CsHoSiS4 (P212121): theory against experiment

Volume
- calculated, DFT (r2SCAN): 26.99 Å³/atom
- calculated, r2SCAN+rVV10: 26.16 Å³/atom
- experiment: 26.58 Å³/atom (diffraction)